Simulation summary

compound, space group, case, functional, calculated Eg^dir [eV], measured
K2NaPO4, I-4, with the lattice vectors of K2NaSbO4, RS-DDH, 7.280, -
K3InBr4, I4/mmm, "+3.6% biaxial strain in the (001) plane, other dimensions held", r²SCAN+SOC, 2.888, -
BeO, Pm-3n, pressure: 10 GPa, LDA (VWN), 5.285, "BeO (wurtzite, P63mc) at ambient pressure: band gap = 10.6 eV"
Ca5B3O9F, Cm, -, DD-RSH-CAM, 8.446, -
ordered Hf0.5Zr0.5O2, Pc, -0.5% isotropic strain within the (001) plane, HSE06, 5.879, -
InGaO3, Cmc21, [100] axis strained uniaxially by +0.75%, RS-DDH, 4.099, "unstrained InGaO3 (β-Ga2O3 type, C2/m): band gap = 3.3 eV (approximate)"
SnZrSe4, I-4, with the lattice vectors of SnGeSe4, HSE06, 2.208, -
BCT-ZnO, -, -, rSCAN, 1.211, "ZnO (wurtzite, P63mc): band gap = 3.35 eV (300 K, direct)"
Ba3SSe2, P-3m1, with the lattice vectors of Pb3SSe2, evGW0@r²SCAN, 2.862, -
ordered CaS0.5Se0.5, P4/mmm, -, SCAN0, 4.196, -
ScCuTe2, P-421m, -, GW (G0W0@r²SCAN), 1.020, -
Sb2Te3, P21/m, -, HISS, 0.758, -
ordered Ga0.25Al0.75N, R3m, pressure: 8 GPa, HSE06, 4.763, "Ga0.25Al0.75N (alloy, wurtzite, P63mc): band gap = 5.25 eV (film, 300 K, deep-UV photoluminescence)"
ScTaO4, I41md, with the lattice vectors of IrTaO4, HSE06, 5.038, -
Ruddlesden–Popper antiperovskite Li7O2Br3, -, -, HSE06, 6.289, -
CaSr3S4, P4/mmm, -1.5% biaxial strain in the (100) plane, vdW-DF-cx, 2.313, -
ordered Hg0.75Zn0.25Te, Pm, [100] axis strained uniaxially by -1.2%, HSE06, 0.448, -
LiLa2AuO2Te2, P-4m2, "+1.5% biaxial strain parallel to (001), zero out-of-plane strain", PBEsol, 1.257, -
ordered AlP0.25As0.25Sb0.5, Pmm2, -, mTASK, 2.099, -
Ge2C3, C2/m, on the lattice of Si2C3, GW (G0W0@r²SCAN), 1.406, -
ordered LiIn0.5Ga0.5O2, I-4, -, LDA, 2.309, -
low quartz (SiO2), -, -, mBEEF, 7.089, "SiO2 (P42/mnm): optical gap = 8.75 eV (single crystal, 290 K, optical absorption threshold)"
ordered Cd0.4Zn0.6S0.4Te0.6, R3m, +2.4% isotropic strain within the (0001) plane, N12, 0.416, -
ScAl2N3, P-6m2, -, DSH, 4.051, -